rock-salt aluminium antimonide (Fm-3m) by HSE03 => volume 23.3 Å^3/atom [experiment: AlSb (F-43m): volume 28.86 Å³/atom (diffraction)]
BaCaBiAsO6 (R3) by MACE-MPA-0+D3(BJ) (machine-learned potential) => formation enthalpy -2.17 eV atom⁻¹
indium gallium aluminum nitride InGaAl2N4 (P-42m), +1% equibiaxial strain in (001) by PET-OMat-S (machine-learned potential) => energy relative to the unstrained structure 1.761 meV atom⁻¹, average in-plane stress (tensile positive) 2.307 GPa
Ba3Cu2Cd2As4 (P-3m1) by HSE06 => theoretical E_g (direct) 0.886 eV, harmonic average of the effective mass of holes over crystal directions 0.148 m_e, shear modulus (VRH average) 33.83 GPa, VRH Young's modulus 83.19 GPa, elastic tensor component C11 104.5 GPa, elastic tensor component C12 29.96 GPa
V8Pd intermetallic (I4/mmm) by MACE-MPA-0 (machine-learned potential) => lowest zone-centre optic mode frequency (negative when imaginary) 114.9 cm^-1
Ta2IrAl3 intermetallic (P63/mmc) by r2SCAN => density ρ 11.53 g/cm3, average nearest-neighbor distance 2.629 Å, unit cell dimension a 5.130 Å, unit cell dimension c 8.028 Å, average of the 6 shortest interatomic distances from the Ir site 2.510 Å
Ti2FeIr2CuGa2 (P-4m2) by PBEsol (remark: without LO-TO splitting) => highest optical phonon frequency at Γ 304 cm^-1
potassium lithium fluoride KLi2F3 (Immm) by PBEsol => compression modulus 53 GPa
scandium sesquiselenide (R-3c) by r2SCAN (remark: without LO-TO splitting) => highest optical phonon frequency at Γ 294 cm^-1
ZrTeS4 (P2/m) by HSE06+D3(BJ) => theoretical band gap 1.30 eV
PTeSe (C2/m) by r2SCAN => N(E) within ~0.2 eV of E_F 0.075 states/eV per atom
LaScOTe2 (P4/nmm) by MACE-MPA-0 (machine-learned potential) => Θ_D (elastic) 239.5 K
Li4AuCl3 (Pm-3m) by PBEsol => elastic tensor component C44 18.80 GPa, ν_VRH 0.242, polycrystalline longitudinal sound velocity 3.890 km s⁻¹, transverse wave speed c_T in a polycrystalline solid 2.269 km s⁻¹, Θ_D (elastic) 290.7 K
Mg2ZnBN3 (P63/mmc) by r2SCAN => electron effective mass m* 0.24 m_e
NaSr2O6I (R-3) by r²SCAN+D4 => lowest zone-centre optic mode frequency (negative when imaginary) 37.83 cm^-1, average high-frequency dielectric constant 3.191, mean long-wavelength refractive index 1.786, birefringence Δn (n_e − n_o) -0.004
YHBrI (P63mc) by SCAN+rVV10 => harmonic average of the effective mass of holes over crystal directions 0.931 m_e
sodium aluminum selenide NaAlSe2 (C2/c), +1.6% equibiaxial strain in (001) by r2SCAN => lowest zone-centre optic mode frequency (negative when imaginary) 59.18 cm^-1
TiPtZn intermetallic (Cmcm), fixed HfPtZn cell by HSE06 => theoretical band gap 0.00 eV
PtZn2 intermetallic (P-3m1), fixed PtAu2 cell by vdW-DF-C09 (remark: without LO-TO splitting) => highest optical phonon frequency at Γ 155 cm^-1
Zn3Se2Te (C222) by PET-OMAD-S+D3(BJ) (machine-learned potential) => formation enthalpy -0.49 eV atom⁻¹
rhombohedral vanadium trioxide by PBEsol => N(E) within ~0.2 eV of E_F 0.305 states/eV per atom, spin polarization P close to the Fermi level 22.88 %, max. atomic spin moment m_s 0.863 μ_B [experiment: ordered moment 1.2 μB (for V)]
Co3AlGa2 intermetallic (P-3m1) by r2SCAN => N(E) within ~0.4 eV of E_F 0.547 states/eV per atom, E_mix (ref. CoAl and CoGa, both Pm-3m) -1.023 meV atom⁻¹
LaMgGa2Al intermetallic (I-4m2) by r²SCAN+D3(BJ) => N(E) within ~0.2 eV of E_F 0.447 states/eV per atom
Al4S4TeSe (Cm), -4.5% equibiaxial strain in (100) by r²SCAN+D3(BJ) (remark: doubtful) => unit cell dimension a 21.62 Å